{"compound": "trigonal CdZn3O4", "space_group": "P3m1", "system": "-1.5% biaxial strain in the (0001) plane", "method": "PBEsol", "a-axis lattice constant [angstrom]": 3.244, "c [angstrom]": 11.04, "ρ [g/cm3]": 6.147, "average nearest-neighbor distance [angstrom]": 1.977, "smallest first-neighbour distance of cadmium [angstrom]": 2.145, "longest Cd–X distance (X = first-shell neighbor) [angstrom]": 2.187}
{"compound": "cubic Al4SbP3", "space_group": "P-43m", "system": "+1% uniaxial strain along [001]", "method": "AM05", "lowest optical phonon frequency at Γ (imaginary shown as negative) [cm⁻¹]": 98.01}
{"compound": "Ru", "system": "at 16 GPa", "method": "PBEsol", "density of states N(E) averaged over approximately EF ± 0.2 eV [states/eV per atom]": 0.747}
{"compound": "tetragonal BaSr3V4O12", "space_group": "P4/mmm", "method": "PBE+U", "maximum local spin moment [Bohr magnetons]": 1.220}
{"compound": "Mo4S3Se4Te", "space_group": "Pm", "system": "+1% uniaxial strain along [010]", "method": "HSE06@PBE", "calculated lowest direct bandgap [eV]": 1.590}
{"compound": "CuGaO2", "space_group": "P3m1", "method": "r2SCAN", "magnetic moment [μB per atom]": 0.06}
{"compound": "orthorhombic GaAlSe3", "space_group": "Imma", "method": "PET-OMat-S (machine-learned potential)", "lowest optical phonon frequency at Γ (imaginary shown as negative) [cm⁻¹]": -142.5}
{"compound": "rhombohedral Sb2SeTe2", "space_group": "R3m", "system": "-1% uniaxial strain along [11-20]", "method": "PET-OMat-S+D3(BJ) (machine-learned potential)", "atomic volume [Å³ per atom]": 29.8, "expt.": "unstrained Sb2SeTe2 (R-3m): volume 30.32 Å³/atom (302 K, diffraction)"}
{"compound": "PbSnNb2O6", "space_group": "P4/mmm", "system": "+1.6% biaxial strain in the (100) plane", "method": "PBEsol", "density of states N(E) averaged over approximately EF ± 0.2 eV [states/eV per atom]": 0.423, "average in-plane stress (tensile positive) [GPa]": 5.801}
{"compound": "cubic MgZnSc4O8", "space_group": "F-43m", "system": "-2.4% uniaxial strain along [001]", "method": "r2SCAN", "hole effective mass (harmonic mean over directions) [m_e]": 1.317, "E_strain [meV atom⁻¹]": 3.523, "σ (uniaxial, tension positive) [GPa]": -3.706}
{"compound": "monoclinic InYAlN3", "space_group": "P21", "method": "r2SCAN", "conduction-band effective mass [m_e]": 0.39}
{"compound": "defect stannite ZnIn2Se4", "method": "r2SCAN", "atomic volume [Å³ per atom]": 27.6, "expt.": "ZnIn2Se4 (I-4): volume 26.60 Å³/atom (diffraction)"}